DFT results

[optB86b-vdW] YAgS2 [P-421m], (001) surface, 12.2 Å film: CBM depth below vacuum = 3.74 eV
[r²SCAN] PbSnTe2, (11-20) film, about 9 Å thick ({110} on the underlying cubic axes), with Se for the outermost Te: CBM depth below vacuum = 3.81 eV
[LDA] MgCdSSe [Pm], (010) surface, 6.2 Å film: CBM depth below vacuum = 3.99 eV
[HSE06@PBE] Cd6S5Te(100) surface [C2, no. 5], 6.3 Å thick film: CBM depth below vacuum = 3.85 eV
[LDA] Sb4STe5 [Cm, no. 8], freestanding sheet, number of layers: 1 (remark: doubtful): CBM depth below vacuum = 4.41 eV
[GGA-PBEsol] BaSrCdPBi(100) surface [Cmc21, no. 36], 4.6 Å thick film: CBM depth below vacuum = 2.94 eV
[GGA-PBEsol] Ga4AlPSb4(11-20) surface [R3m, no. 160], 8.5 Å thick film: CBM depth below vacuum = 4.07 eV
[r²SCAN] BeZnS2, (010)-oriented film, film thickness ~7 Å, {110}-oriented with respect to the parent cubic axes: CBM depth below vacuum = 3.01 eV
[r²SCAN] HfZr2S3Se3, freestanding sheet (remark: doubtful): CBM depth below vacuum = 5.04 eV
[HSE] Mg2CdZnSe4(100) surface [I-42m, no. 121], 8.9 Å thick film: CBM depth below vacuum = 5.34 eV
[HSE] TlMnCl3(001) surface [Pnma, no. 62], 14.4 Å thick film: CBM depth below vacuum = 3.26 eV
[HISS+SOC] ReSeTe, sheet: CBM depth below vacuum = 3.70 eV
[HSEsol] Cd4HgSe5(100) surface [I-4m2, no. 119], 4.3 Å thick film: CBM depth below vacuum = 3.75 eV
[GGA-PBEsol] CaAg2GeS4(100) surface [I222, no. 23], 10.2 Å thick film: CBM depth below vacuum = 4.47 eV
[HSE] SrCoTeO5(010) surface [C2/c, no. 15], 9.4 Å thick film: CBM depth below vacuum = 3.10 eV
[GGA-PBEsol] ZnB2C8N8, neutral C-site vacancy (site 1 of 2) in a sheet, periodic cell with 19 atoms (remark: doubtful): CBM depth below vacuum = 6.21 eV
[HSE] YScCS(11-20) surface [R3m, no. 160], 7.1 Å thick film: CBM depth below vacuum = 2.38 eV
[LDA] SrTeO4 [C2/c], (001) surface, 8.2 Å film: CBM depth below vacuum = 4.81 eV
[r²SCAN] SrAg2SeTe(11-20) surface [P3m1, no. 156], 4.5 Å thick film: CBM depth below vacuum = 2.87 eV
[HISS+SOC] In5PAs2Sb2(100) surface [Imm2, no. 44], 4.4 Å thick film: CBM depth below vacuum = 3.44 eV
[GGA-PBEsol] HfSn2S6, freestanding sheet: CBM depth below vacuum = 5.86 eV
[r²SCAN] Cs2AgVS4(010) surface [Fddd, no. 70], 17.4 Å thick film: CBM depth below vacuum = 3.64 eV
[HSE] Li2NiO2, (0001)-oriented film, thickness ≈ 10 Å, Cu substituted for the outermost Li (remark: doubtful): CBM depth below vacuum = 3.51 eV
[LAK] BiSeI [P21/m, no. 11], freestanding sheet, 2 layers thick: CBM depth below vacuum = 4.31 eV [measured: BiSeI (Pnma): electron affinity 4.1 eV (film, UPS ionisation energy minus the measured optical gap)]
[HSE] Cs2PdH4(100) surface [P42/mnm, no. 136], 9.2 Å thick film: CBM depth below vacuum = 0.95 eV
[r²SCAN] NaAuO2 [Cmcm], (100) surface, 5.4 Å film: CBM depth below vacuum = 3.91 eV
[vdW-DF3-opt2] SrPbSe2(110) surface [P4/mmm, no. 123], 12.3 Å thick film: CBM depth below vacuum = 3.15 eV
[HSE03] AgCd2AlS4 [I-42m], (100) surface, 5.7 Å film: CBM depth below vacuum = 4.41 eV
[GGA-PBEsol] PbCO2Cl(110) surface [C2/m, no. 12], 16.6 Å thick film: CBM depth below vacuum = 3.54 eV
[LDA] HfO2(101) surface [P42/nmc, no. 137], 14.6 Å thick film: CBM depth below vacuum = 2.95 eV [measured: HfO2 (phase not stated): electron affinity 2.7 eV]
[r²SCAN+rVV10] CuTa2O6(100) surface [P-1, no. 2], 3.6 Å thick film (remark: not the ground state): CBM depth below vacuum = 5.26 eV
[r²SCAN+D3(BJ)] ThOI2 [R3m, no. 160], freestanding sheet, 2 layers thick: CBM depth below vacuum = 4.13 eV